| formula | symmetry | system | theory | remark | result | lab value |
|---|---|---|---|---|---|---|
| NbC | P63/mmc, hexagonal | - | PET-OMAD-S (machine-learned potential) | - | shear modulus (Hill average) 148.1 GPa; Young's modulus (Hill average) 378.7 GPa; elastic constant C11 508.8 GPa; elastic constant C12 165.8 GPa; elastic constant C13 162.3 GPa; elastic constant C33 567.5 GPa | NbC (Fm-3m): shear modulus = 167 GPa (average shear modulus), Young's modulus = 580 GPa |
| anatase HfO2 | I41/amd | -1% biaxial strain in the (001) plane | PBE | - | energy relative to the unstrained cell 2.617 meV/atom; mean in-plane stress, positive in tension -2.826 GPa | - |
| chalcopyrite BeSiN2 | - | - | PBE | - | calculated smallest direct gap 3.564 eV | - |
| CrF2 | P21/c, monoclinic | under uniaxial strain of +2.25% in the [100] direction | PBEsol+U | doubtful | mean electron mass 2.69 electron masses | - |
| HfN | P63/mmc, hexagonal | ε_biax = -1% in the (0001) plane | PET-MAD-S 1.6 (machine-learned potential) | - | volume 11.3 Å³ per atom | unstrained HfN (Fm-3m): volume = 11.53 Å³/atom (diffraction) |
| rock-salt TaC | Fm-3m | - | r²SCAN | - | volume 11.1 Å³ per atom | volume = 11.04 Å³/atom (diffraction) |
| PbSnSTe | Amm2, orthorhombic | - | HSE06 | - | calculated band gap 0.80 eV | - |
| LiBiO3 | R-3c, rhombohedral | ε_biax = -3% in the (0001) plane | SCAN | - | mean electron mass 0.58 electron masses | - |
| Ag6InSi | P4/mmm, tetragonal | - | PBEsol | - | energy of formation 0.03 eV per atom | - |
| A15 V3Si | Pm-3n, cubic | ε_biax = -2% in the (001) plane | r²SCAN | - | density of states within about 0.2 eV of the Fermi level 1.187 states/eV per atom | - |
| La3TiAl2O9 | P4/mmm, tetragonal | - | PBE | doubtful | largest spin moment on one atom 0.535 μB | - |
| brookite TiO2 | Pbca, orthorhombic | ε_biax = -4.5% in the (001) plane | rigid-ion Morse (force field) | - | volume 10.2 Å³ per atom | unstrained TiO2 (Pbca): volume = 10.72 Å³/atom (diffraction) |
| PbSi3C4 | Pmm2, orthorhombic | - | PBE0 | - | calculated band gap 2.19 eV | - |
| W2SeTe3 | P3m1, trigonal | under uniaxial strain of -4.5% in the [1-100] direction | rev-vdW-DF2 | - | volume 23.5 Å³ per atom | - |
| AgNaF2 | R-3m, rhombohedral | - | PBEsol | - | static permittivity 9.4 | - |
| ScGaAl2O6 | Pm | - | RPBE | - | hole mass (harmonic mean over directions) 3.123 m_e | - |